compound; symmetry; system; functional; max. atomic spin moment m_s [Bohr magnetons]; measured
KMnBi; P4/nmm, No. 129; -; DFT-LDA; 3.650; ordered moment 4.5 μB (powder, for Mn, 8.5 K, neutron diffraction)
LiFeI4; -; sheet; GGA-PBE; 3.234; -
FeB2SnO6; P-1; -; r²SCAN; 3.680; -
MnCo2Cr2O8; C2/m; -; PBE+U; 3.120; -
K2Na2Mn3O6; P-1; -; PBE+U; 3.740; -
Ba4MnCoO6; Cc, No. 9; -; r²SCAN; 4.260; -
NdFeNi4; P-6m2, No. 187; at 4 GPa; GGA-PBEsol; 2.794; -
Mn4HgO8; C2/m, No. 12; on the lattice of Mn4ZnO8; revPBE; 3.356; -